Computed values

Formula  Space group  Functional  Volume [Å³/atom]  observed
rhombohedral Lu₂PtB₃C₃Bi  #146  DFT (r2SCAN)  15.1  -
cubic ZnBe₃Se₄ (zinc beryllium selenide)  #215  hybrid DFT (HSE06)  18.5  -
orthorhombic ThZrGe₂NbN₇  #35  hybrid DFT (HSE06)  13.7  -
tetragonal Y₃AlSi₅ (yttrium aluminum silicide)  #109  DFT (PBEsol)  19.1  -
NaLiCaMgP2  P3m1  DFT (r2SCAN)  19.2  -
orthorhombic Cs₃AsTe₄  #62  r2SCAN+rVV10  45.0  -
rhombohedral LiO₂ (lithium oxide)  #166  DFT-LDA  8.3  LiO2 (Fm-3m): volume 8.59 Å³/atom (diffraction)
chalcopyrite CuBSe₂  #122  DFT (r2SCAN)  16.9  -
ZnGa2HfN4  I-42m  hybrid DFT (HSE06)  12.4  -
pyrargyrite Ag₃SbS₃  #161  r2SCAN+rVV10  21.9  volume 21.94 Å³/atom (diffraction)
tetragonal AgAuZn₂ intermetallic  #119  DFT (r2SCAN)  15.6  AgAuZn2 (Fm-3m): volume 15.60 Å³/atom (diffraction)
monoclinic Na₂PrAsSeS₃  #4  r2SCAN+rVV10  24.1  -
rhombohedral Na₇CN₂  #166  DFT (r2SCAN)  28.0  -
orthorhombic La₆Ir₃O (lanthanum iridium oxide)  #36  DFT (r2SCAN)  28.3  -
NaAgTiSe3  P-31m  r2SCAN+rVV10  23.2  -
hexagonal MnS (manganese sulfide)  #194  DFT (r2SCAN)  17.0  MnS (F-43m): volume 21.95 Å³/atom (diffraction)
scheelite-type SrMoO₄  #88  r2SCAN+U  14.6  volume 14.55 Å³/atom (diffraction)
rhombohedral Si₃BC₃P  #160  r2SCAN+rVV10  10.6  -
monoclinic CuB₃SeS₃  #12  DFT (r2SCAN)  15.0  -
Ta  Pm-3n  DFT (r2SCAN)  18.5  Ta (P-421m): volume 18.44 Å³/atom (295 K, diffraction)
MgIn2SnN4  Pmn21  r2SCAN+rVV10  14.6  -
hexagonal HoTm intermetallic  #187  DFT (r2SCAN)  31.2  -
Cs2Ni2Mo3O12  P213  r2SCAN+U  16.5  -
trigonal HfW₂O₈ (hafnium tungsten oxide)  #164  optB86b-vdW  16.1  -